Simulation summary

formula; symmetry; case; functional; remark; result; lab value
Cd4SSeTe2; I-42m, tetragonal; point defect As_{Se}, 1 in 4; HSE06 hybrid DFT; -; "calculated maximum gap around the Fermi energy 0.624 eV; calculated E_gap (HOMO-LUMO) 0.236 eV; total spin magnetic moment of the cell 1 Bohr magnetons; largest local magnetic moment (spin contribution) 0.293 Bohr magnetons"; -
delafossite LaCuO2; -; point defect Pt_{Cu}, 1 in 8; DFT (PBEsol); -; "calculated maximum gap around the Fermi energy 1.958 eV; calculated E_gap (HOMO-LUMO) 0.000 eV"; -
HfVF6; Fm-3m, cubic; -; HSE06 hybrid DFT; -; "calculated maximum gap around the Fermi energy 5.478 eV; calculated E_gap (HOMO-LUMO) 3.906 eV; largest local magnetic moment (spin contribution) 2.455 Bohr magnetons"; -
CsAuTe; Pmma; -; DD-RSH-CAM+SOC; -; "calculated maximum gap around the Fermi energy 2.381 eV; calculated E_gap (HOMO-LUMO) 2.381 eV"; -
NaCuMnSe2; Cm; neutral Mn vacancy, 30-atom cell; DFT (PBEsol); doubtful: the moment doesn't fit the electron count, so bands are partly filled on this k-mesh; "calculated maximum gap around the Fermi energy 0.600 eV; calculated E_gap (HOMO-LUMO) 0.000 eV"; -
Cs2TeOF4; Cmcm, orthorhombic; point defect O_{i}^0, 32-atom cell; M05; -; "calculated maximum gap around the Fermi energy 6.314 eV; calculated E_gap (HOMO-LUMO) 6.314 eV"; -
Ge2Si3; I-4m2, tetragonal; point defect As_{Si} (site 2 of 3), 1 in 18; DFT (PBEsol); -; "calculated maximum gap around the Fermi energy 0.238 eV; calculated E_gap (HOMO-LUMO) 0.000 eV"; -
CaLaCuTe3; Cmcm; neutral Ca vacancy, 36-atom cell; HSE06 hybrid DFT; -; "calculated maximum gap around the Fermi energy 1.316 eV; calculated E_gap (HOMO-LUMO) 0.000 eV"; -
RbYIn2I6; R3, rhombohedral; point defect Y_{i}^0, 30-atom cell; r2SCANh; -; "calculated maximum gap around the Fermi energy 1.148 eV; calculated E_gap (HOMO-LUMO) 1.012 eV; total spin magnetic moment of the cell 1 Bohr magnetons; largest local magnetic moment (spin contribution) 0.297 Bohr magnetons"; -
GeNO2; Pm; neutral Ge vacancy (site 1 of 2), 32-atom cell; evGW0@r2SCAN; doubtful; calculated maximum gap around the Fermi energy 3.739 eV; -
cubic La2O3; Ia-3, cubic; point defect Sr_{La} (site 1 of 2), 1 in 16; PBEsol+D3; -; "calculated maximum gap around the Fermi energy 3.501 eV; calculated E_gap (HOMO-LUMO) 0.000 eV"; La2O3 (C-form, Ia-3): optical gap = 5.6 eV (film, onset of strong absorption, UV absorption edge)
Mg2SnZnO4; Pm, monoclinic; point defect Li_{Mg} (site 2 of 2), 12.5% Li; HSE06 hybrid DFT; -; "calculated maximum gap around the Fermi energy 1.266 eV; calculated E_gap (HOMO-LUMO) 0.000 eV"; -
Ca3SbBr3; Pm-3m, cubic; -; DFT-LDA; -; "calculated maximum gap around the Fermi energy 1.601 eV; calculated E_gap (HOMO-LUMO) 1.601 eV"; -
CaGa4O7; C2/c; Hg substituting for Ga (site 2 of 2), 1 in 8; HSE06 hybrid DFT; -; "calculated maximum gap around the Fermi energy 2.411 eV; calculated E_gap (HOMO-LUMO) 1.519 eV; total spin magnetic moment of the cell 1 Bohr magnetons; largest local magnetic moment (spin contribution) 0.561 Bohr magnetons"; -
Rb2AuCl; R-3m, rhombohedral; point defect S_{Cl}, 1 in 7; HSE06 hybrid DFT; -; "calculated maximum gap around the Fermi energy 1.978 eV; calculated E_gap (HOMO-LUMO) 1.147 eV; total spin magnetic moment of the cell 1 Bohr magnetons"; -
InGaAlN3; Cc, monoclinic; point defect Si_{N} (next to 1 Al, 2 Ga and 1 In), 4.17% Si; MVS; -; "calculated maximum gap around the Fermi energy 0.527 eV; calculated E_gap (HOMO-LUMO) 0.527 eV"; -
In2Al2PAs3; P-4m2, tetragonal; point defect In_{Al}^0, 32-atom cell; HLE16; -; "calculated maximum gap around the Fermi energy 1.230 eV; calculated E_gap (HOMO-LUMO) 1.230 eV"; -
BaAu2O2; I41/amd; neutral H interstitial, 30-atom cell; revM11; doubtful: a hybrid seldom loses a moment, so this one has probably kept a false state from its start; "calculated maximum gap around the Fermi energy 2.017 eV; calculated E_gap (HOMO-LUMO) 0.000 eV; total spin magnetic moment of the cell 0.000 Bohr magnetons; largest local magnetic moment (spin contribution) 0.000 Bohr magnetons"; -
Ag3Cu3P2S8; P1, triclinic; -; SCAN+rVV10; -; "calculated maximum gap around the Fermi energy 1.418 eV; calculated E_gap (HOMO-LUMO) 1.418 eV"; Ag1.5Cu1.5PS4 (alloy, Pmn21): band gap = 2.37 eV (diffuse reflectance)
wolframite-type ScTaO4; -; point defect Ge_{Sc}, 1 in 4; HSE06 hybrid DFT; -; "calculated maximum gap around the Fermi energy 4.047 eV; calculated E_gap (HOMO-LUMO) 0.000 eV"; -
Mg2Cd3SSe4; Imm2, orthorhombic; point defect As_{Se} (next to 1 Cd and 3 Mg), 1 in 12; HSE06 hybrid DFT; doubtful; calculated maximum gap around the Fermi energy 1.008 eV; -
Cd3Zn4S4Se3; R3m, rhombohedral; point defect V_{Se}^0 (site 1 of 3), 42-atom cell; revM11; -; "calculated maximum gap around the Fermi energy 6.363 eV; calculated E_gap (HOMO-LUMO) 6.363 eV"; -
CsRbAs3; Fmmm, orthorhombic; point defect K_{Cs}, 1 in 6; optB88-vdW; -; "calculated maximum gap around the Fermi energy 0.376 eV; calculated E_gap (HOMO-LUMO) 0.376 eV"; -
Sr3Ga3N5; P-1, triclinic; point defect P_{N} (site 2 of 5), 1 in 20; HSE06 hybrid DFT; -; "calculated maximum gap around the Fermi energy 2.471 eV; calculated E_gap (HOMO-LUMO) 2.471 eV"; -